Computed values

LDA predicts that Ba$_2$SrCl$_6$ (barium strontium chloride) (P$\bar{6}$2m) (remark: without LO-TO splitting) has an ω$_{max}$(Γ) of 243 cm^-1. r²SCAN predicts that intermetallic MnNiCu$_2$ (I$\bar{4}$m2) (remark: without LO-TO splitting) has an ω$_{max}$(Γ) of 268 cm^-1. r²SCAN predicts that HgAl4Sb4S (R3m) (remark: without LO-TO splitting) has an ω$_{max}$(Γ) of 446 cm^-1. PBEsol gives NaInPbO$_4$ (sodium indium lead oxide) (I$\bar{4}$) (remark: without LO-TO splitting) an ω$_{max}$(Γ) of 628 cm^-1. SevenNet-0 (machine-learned potential) predicts that Pb$_3$Hf$_2$O$_7$ (lead hafnium oxide) (I4/mmm) (at the lattice parameters of Ba$_3$Hf$_2$O$_7$) (remark: without LO-TO splitting) has an ω$_{max}$(Γ) of 616 cm^-1. r²SCAN gives RaPbSe2 (R-3m) (remark: without LO-TO splitting) an ω$_{max}$(Γ) of 140 cm^-1. AM05 gives intermetallic Sc$_2$RuGa (P4/mmm) (under 1.5 GPa) (remark: without LO-TO splitting) an ω$_{max}$(Γ) of 310 cm^-1. PBEsol predicts that Ir$_2$Si$_3$ (iridium silicide) (P$\bar{3}$m1) (remark: without LO-TO splitting) has an ω$_{max}$(Γ) of 356 cm^-1. HISS gives HfSe (hafnium selenide) (P6$_3$/mmc) (at the lattice parameters of TiSe) (remark: without LO-TO splitting) an ω$_{max}$(Γ) of 294 cm^-1. PET-OMat-S (machine-learned potential) gives CdSnZn$_2$Te$_4$ (cadmium tin zinc telluride) (C2/m) (+3% biaxial strain in (010), no Poisson relaxation) (remark: without LO-TO splitting) an ω$_{max}$(Γ) of 129 cm^-1. r²SCAN predicts that AgAlO2 (P63/mmc) (remark: without LO-TO splitting) has an ω$_{max}$(Γ) of 807 cm^-1. Experimentally, AgAlO2 (3-layer polytype, R-3m) has a highest zone-centre phonon of 711 cm⁻¹ (powder, Raman). PET-OMAD-S (machine-learned potential) gives ScAl$_2$Si$_2$ (scandium aluminum silicide) (P$\bar{3}$m1) (remark: without LO-TO splitting) an ω$_{max}$(Γ) of 396 cm^-1. r²SCAN gives As$_2$Cl$_9$Cs$_3$ (P$\bar{3}$m1) (remark: without LO-TO splitting) an ω$_{max}$(Γ) of 320 cm^-1. PBEsol predicts that intermetallic AlSn$_3$Cu$_2$ (Fmm2) (-2.4% axial strain in the [010] direction) (remark: without LO-TO splitting) has an ω$_{max}$(Γ) of 198 cm^-1. r²SCAN predicts that AlB2N3 (Imm2) (at 6 GPa) (remark: without LO-TO splitting) has an ω$_{max}$(Γ) of 975 cm^-1. HSE06+D3 predicts that Cu$_2$ZrCl$_6$ (copper zirconium chloride) (R$\bar{3}$) (remark: without LO-TO splitting) has an ω$_{max}$(Γ) of 327 cm^-1. SevenNet-0 (machine-learned potential) predicts that YIn$_2$GaN$_4$ (yttrium indium gallium nitride) (Pm) (remark: without LO-TO splitting) has an ω$_{max}$(Γ) of 550 cm^-1. MACE-MPA-0 (machine-learned potential) predicts that MgY2Au (P4/mmm) (remark: without LO-TO splitting) has an ω$_{max}$(Γ) of 204 cm^-1. PET-MAD-S 1.6 (machine-learned potential) predicts that Al$_2$CdN$_4$Si (I$\bar{4}$2m) (under 10 GPa) (remark: without LO-TO splitting) has an ω$_{max}$(Γ) of 880 cm^-1. HSE06 gives AuCu$_2$S$_4$Sb (I$\bar{4}$2m) (remark: without LO-TO splitting) an ω$_{max}$(Γ) of 355 cm^-1. optPBE-vdW predicts that Cd$_2$OS (P3m1) (under 1 GPa) (remark: without LO-TO splitting) has an ω$_{max}$(Γ) of 399 cm^-1. r²SCAN gives GeSi (P3m1) (remark: without LO-TO splitting) an ω$_{max}$(Γ) of 487 cm^-1. As measured, Si0.5Ge0.5 (diamond-type random alloy, Fd-3m) has a highest zone-centre phonon of 490 cm⁻¹ (film, 300 K, Raman scattering). rVV10 gives Br$_6$PdSe$_2$ (P$\bar{1}$) (remark: without LO-TO splitting) an ω$_{max}$(Γ) of 253 cm^-1. r²SCAN predicts that CsI$_3$ (cesium iodide) (R$\bar{3}$m) (remark: without LO-TO splitting) has an ω$_{max}$(Γ) of 128 cm^-1. Measurements on CsI3 (Pnma) find a highest zone-centre phonon of 149 cm⁻¹ (far-IR spectroscopy). PBEsol gives Nb6IrSn (Pm-3) (remark: without LO-TO splitting) an ω$_{max}$(Γ) of 248 cm^-1. r2SCAN+D3(BJ) predicts that RbBa2TaO5 (Immm) (-1.6% biaxial strain in the (010) plane) (remark: without LO-TO splitting) has an ω$_{max}$(Γ) of 697 cm^-1. r²SCAN gives Cd2ZnS2Te (P3m1) (remark: without LO-TO splitting) an ω$_{max}$(Γ) of 297 cm^-1. HSE06 gives AsInO$_4$ (Cmcm) (remark: without LO-TO splitting) an ω$_{max}$(Γ) of 926 cm^-1. r²SCAN gives AgHgLiS$_4$Si (I$\bar{4}$) (at the lattice parameters of AgLiHgSiSe$_4$) (remark: without LO-TO splitting) an ω$_{max}$(Γ) of 455 cm^-1. vdW-DF3-opt2 predicts that Zr3C2 (P-3m1) (remark: without LO-TO splitting) has an ω$_{max}$(Γ) of 566 cm^-1. PBEsol gives LiRuF$_6$ (lithium ruthenium fluoride) (P312) (+3% biaxial strain in (11$\bar{2}$0), no Poisson relaxation) (remark: without LO-TO splitting) an ω$_{max}$(Γ) of 634 cm^-1. PBEsol predicts that Na$_2$AlGaS$_4$ (sodium aluminum gallium sulfide) (I$\bar{4}$) (remark: without LO-TO splitting) has an ω$_{max}$(Γ) of 449 cm^-1.